Calculated properties

* LiMgNb6O11Sc(100) (space group P21/m, monoclinic): r2SCAN valence band maximum below the vacuum level 4.19 eV
* CaGa15Sb15Te (space group R3m): r2SCAN+rVV10 theoretical band gap Eg 0.37 eV
* B2C2Mg (space group Pnnm, orthorhombic): HSE06 theoretical band gap Eg 2.24 eV
* Ga2Li2S4SiTe2 (space group I-42d, tetragonal): derived from HSE06, and from the study of doping limits (r2SCAN, against HSE06's band edges) separation of the n-type and p-type Fermi-level pinning energies 0.91 eV
* Al2Y (space group I41/amd, tetragonal): r2SCAN enthalpy of formation -0.46 eV per atom [measured: Al2Y (Fd-3m): formation enthalpy -160 kJ/mol (give or take 0.026, at 298 K, by high-temperature Calvet calorimetry)]
* NiP8W (space group P-31c, trigonal): r2SCAN elastic shear modulus 116 GPa, modulus of elasticity in tension 278 GPa
* Li6O4Zn (space group Cmcm, orthorhombic): r2SCAN magnetic moment per atom 0.00 μB per atom
* Ca5O13V3 (space group P1, triclinic): r2SCAN+rVV10 magnetic moment per atom 0.00 μB per atom
* Bi3Ga2IrO9 (space group P-1, triclinic): HSE06+D3 mean atomic volume 14.1 Å³/atom
* Rb2SnTe4 (space group P-1): r2SCAN+rVV10 bulk modulus 12 GPa
* B2Bi2KO8Tl3 (space group P1, triclinic): r2SCAN bulk modulus 20 GPa
* O5V2 (space group P4/n, tetragonal), Va_O^{×}: r2SCAN+U M_tot(with vacancy) − M_tot(pristine) 2 μ_B
* TaTiW2 (space group Fm-3m, cubic): r2SCAN mean atomic volume 16.5 Å³/atom
* N9Ta7(0001) (space group P321, trigonal): r2SCAN E_surf 2.22 J m-2
* S3Se4TeZn8 (space group P3m1, trigonal): HSE06 theoretical Eg (direct) 1.28 eV, theoretical Eg (with SOC) 0.97 eV
* AlLaSi(112) (space group I41md, tetragonal): r2SCAN r²SCAN adsorption energy E_ads of molecularly adsorbed H2 -0.15 eV
* O4ScV (space group C2/m, monoclinic): HSE06 theoretical band gap Eg 4.40 eV [measured: O4ScV (I41/amd): optical gap 3.49 eV (77 K, lowest band of the luminescence excitation spectrum)]
* CsLa4Zn2GeAsO5 (space group P21/m): r2SCAN D_calc 6.06 g/cc, cohesive energy of the solid 5.30 eV per atom
* CoCuNi2Te8 (space group P-3m1, trigonal): r2SCAN+rVV10 bulk modulus 59 GPa
* Ca2O4Zr (space group Pbam, orthorhombic), Vac_O: r2SCAN, against HSE06's band edges depth of the deepest CTL from the closest band edge 2.23 eV
* Ba3HgMn4O32S8(101) (space group P1, triclinic): r2SCAN+U E_surf 0.41 J m-2
* La2O32Sr29 (space group Cmmm, orthorhombic): r2SCAN bulk modulus 92 GPa
* SrCa3Ni13 (space group R3m): r2SCAN elastic shear modulus 49 GPa, modulus of elasticity in tension 128 GPa
* CuLaPd5Sn (space group P4/mmm, tetragonal): r2SCAN mean atomic volume 17.0 Å³/atom